Simulation summary

[PET-OMat-S (machine-learned potential)] rhombohedral lanthanum gallate (No. 167): direction-averaged lattice contribution to the thermal conductivity at 300 K = 2.961 W m-1 K-1, lattice thermal conductivity κ⊥ (normal to c) at 300 K = 2.947 W m-1 K-1, κL,c(300 K) = 2.988 W m-1 K-1, κl,avg (300 K, no isotope scattering) = 2.965 W m-1 K-1
[PET-OMAD-S+D3(BJ) (machine-learned potential)] wurtzite magnesium selenide: direction-averaged lattice contribution to the thermal conductivity at 300 K = 9.652 W m-1 K-1, lattice thermal conductivity κ⊥ (normal to c) at 300 K = 9.088 W m-1 K-1, κL,c(300 K) = 10.78 W m-1 K-1, κl,avg (300 K, no isotope scattering) = 10.08 W m-1 K-1
[r²SCAN] rhombohedral O6 Se1 Te1 (No. 155), 2 + 2 superlattice: direction-averaged lattice contribution to the thermal conductivity at 300 K = 33.33 W m-1 K-1, lattice thermal conductivity κ⊥ (normal to c) at 300 K = 28.70 W m-1 K-1, κL,c(300 K) = 42.60 W m-1 K-1, κl,avg (300 K, no isotope scattering) = 34.19 W m-1 K-1
[r²SCAN] tetragonal K2 Li2 S1 Se1 (No. 99): direction-averaged lattice contribution to the thermal conductivity at 300 K = 2.701 W m-1 K-1, lattice thermal conductivity κ⊥ (normal to c) at 300 K = 3.269 W m-1 K-1, κL,c(300 K) = 1.566 W m-1 K-1, κl,avg (300 K, no isotope scattering) = 2.748 W m-1 K-1
[PET-MAD-S 1.6 (machine-learned potential)] hexagonal calcium zinc oxysulfide (CaZnOS) (No. 186): direction-averaged lattice contribution to the thermal conductivity at 300 K = 5.890 W m-1 K-1, lattice thermal conductivity κ⊥ (normal to c) at 300 K = 6.488 W m-1 K-1, κL,c(300 K) = 4.694 W m-1 K-1, κl,avg (300 K, no isotope scattering) = 6.008 W m-1 K-1
[PBEsol] tetragonal ordered Mg0.5Zn0.5Te (No. 115), 2 + 2 superlattice: direction-averaged lattice contribution to the thermal conductivity at 300 K = 7.797 W m-1 K-1, lattice thermal conductivity κ⊥ (normal to c) at 300 K = 8.628 W m-1 K-1, κL,c(300 K) = 6.135 W m-1 K-1, κl,avg (300 K, no isotope scattering) = 8.003 W m-1 K-1
[PET-OMat-S (machine-learned potential)] monoclinic Hf1 O8 Sn3 (No. 10): direction-averaged lattice contribution to the thermal conductivity at 300 K = 21.26 W m-1 K-1, κl,avg (300 K, no isotope scattering) = 21.85 W m-1 K-1
[PET-OMat-S (machine-learned potential)] zinc-blende BeSe (F-43m): direction-averaged lattice contribution to the thermal conductivity at 300 K = 108.3 W m-1 K-1, κl,avg (300 K, no isotope scattering) = 267.4 W m-1 K-1
[r²SCAN] cubic lithium thiophosphate (Li3PS4) (No. 215): direction-averaged lattice contribution to the thermal conductivity at 300 K = 2.369 W m-1 K-1, κl,avg (300 K, no isotope scattering) = 2.372 W m-1 K-1
[PET-MAD-S 1.6+D3(BJ) (machine-learned potential)] tetragonal Al1 Ga1 P1 Sb1 (No. 115), at 6 GPa: direction-averaged lattice contribution to the thermal conductivity at 300 K = 21.03 W m-1 K-1, lattice thermal conductivity κ⊥ (normal to c) at 300 K = 23.74 W m-1 K-1, κL,c(300 K) = 15.62 W m-1 K-1, κl,avg (300 K, no isotope scattering) = 21.50 W m-1 K-1
[PET-MAD-S 1.6 (machine-learned potential)] zinc-blende ZnSe (F-43m), -1.5% uniaxial strain along [111]: direction-averaged lattice contribution to the thermal conductivity at 300 K = 22.61 W m-1 K-1, lattice thermal conductivity κ⊥ (normal to c) at 300 K = 22.24 W m-1 K-1, κL,c(300 K) = 23.33 W m-1 K-1, κl,avg (300 K, no isotope scattering) = 24.05 W m-1 K-1 [measured: unstrained ZnSe (F-43m): thermal conductivity = 18 W/(m K) (300 K, CVD material), thermal conductivity = 18 W/(m K) (polycrystal, CVD), thermal conductivity = 0.19 W/(cm K) (300 K, lattice part)]
[r²SCAN] Si (Ia-3), at 3 GPa (remark: doubtful: two programs disagree under PBEsol; metallic, and in good metals electrons carry most of the heat; the lattice part leaves out scattering by electrons, so may be too high): direction-averaged lattice contribution to the thermal conductivity at 300 K = 32.32 W m-1 K-1, κl,avg (300 K, no isotope scattering) = 33.31 W m-1 K-1 [measured: Si (Ia-3) at ambient pressure: thermal conductivity = 20 W/(m K) (polycrystal, 300 K, measured total)]
[PBEsol] rhombohedral ordered ZnS0.8Te0.2 (No. 160) (remark: doubtful): direction-averaged lattice contribution to the thermal conductivity at 300 K = 9.486 W m-1 K-1, κL,c(300 K) = 5.983 W m-1 K-1, κl,avg (300 K, no isotope scattering) = 9.884 W m-1 K-1
[r²SCAN] cubic ordered Mg0.25Zn0.75Se (No. 215): direction-averaged lattice contribution to the thermal conductivity at 300 K = 13.21 W m-1 K-1, κl,avg (300 K, no isotope scattering) = 13.96 W m-1 K-1
[rVV10] CdI2-type hafnium disulfide: direction-averaged lattice contribution to the thermal conductivity at 300 K = 9.691 W m-1 K-1, lattice thermal conductivity κ⊥ (normal to c) at 300 K = 13.13 W m-1 K-1, κl,avg (300 K, no isotope scattering) = 9.743 W m-1 K-1
[r²SCAN] CdGa4P4Se (R3m) (remark: doubtful): direction-averaged lattice contribution to the thermal conductivity at 300 K = 14.92 W m-1 K-1, κL,c(300 K) = 5.800 W m-1 K-1, κl,avg (300 K, no isotope scattering) = 15.58 W m-1 K-1
[PET-MAD-S 1.6 (machine-learned potential)] trigonal Al1 Ga2 P2 Sb1 (No. 156), at 1.5 GPa: direction-averaged lattice contribution to the thermal conductivity at 300 K = 22.49 W m-1 K-1, lattice thermal conductivity κ⊥ (normal to c) at 300 K = 26.45 W m-1 K-1, κL,c(300 K) = 14.57 W m-1 K-1, κl,avg (300 K, no isotope scattering) = 22.94 W m-1 K-1
[PET-MAD-S 1.6 (machine-learned potential)] orthorhombic Mg3 S1 Se2 (No. 71), at 5 GPa: direction-averaged lattice contribution to the thermal conductivity at 300 K = 10.50 W m-1 K-1, κl,avg (300 K, no isotope scattering) = 10.81 W m-1 K-1
[r²SCAN] β-Ga2O3 (C2/m), -1.6% uniaxial strain along [100]: direction-averaged lattice contribution to the thermal conductivity at 300 K = 17.41 W m-1 K-1, κl,avg (300 K, no isotope scattering) = 17.59 W m-1 K-1 [measured: unstrained Ga2O3 (β, C2/m): thermal conductivity = 21 W/(m K)]
[PET-MAD-S 1.6+D3(BJ) (machine-learned potential)] chalcopyrite silver aluminum telluride, at 4 GPa: direction-averaged lattice contribution to the thermal conductivity at 300 K = 0.772 W m-1 K-1, lattice thermal conductivity κ⊥ (normal to c) at 300 K = 0.811 W m-1 K-1, κL,c(300 K) = 0.695 W m-1 K-1, κl,avg (300 K, no isotope scattering) = 0.775 W m-1 K-1
[r²SCAN] zinc-blende ZnS (No. 216), +3% uniaxial strain along [110]: direction-averaged lattice contribution to the thermal conductivity at 300 K = 30.86 W m-1 K-1 [measured: unstrained ZnS (F-43m): thermal conductivity = 27 W/(m K) (300 K)]
[PBEsol] Hg3Zn3S5Se (P3m1) (remark: doubtful): direction-averaged lattice contribution to the thermal conductivity at 300 K = 1.894 W m-1 K-1, lattice thermal conductivity κ⊥ (normal to c) at 300 K = 2.265 W m-1 K-1, κl,avg (300 K, no isotope scattering) = 1.920 W m-1 K-1
[PBEsol] zinc-blende AlAs (F-43m): direction-averaged lattice contribution to the thermal conductivity at 300 K = 73.56 W m-1 K-1, κl,avg (300 K, no isotope scattering) = 73.56 W m-1 K-1 [measured: thermal conductivity = 0.8 W/(cm K) (300 K)]
[PET-OMAD-S (machine-learned potential)] rhombohedral Al2 Ga1 In1 N4 (No. 166), at 5 GPa: direction-averaged lattice contribution to the thermal conductivity at 300 K = 12.51 W m-1 K-1, lattice thermal conductivity κ⊥ (normal to c) at 300 K = 14.40 W m-1 K-1, κL,c(300 K) = 8.721 W m-1 K-1, κl,avg (300 K, no isotope scattering) = 12.56 W m-1 K-1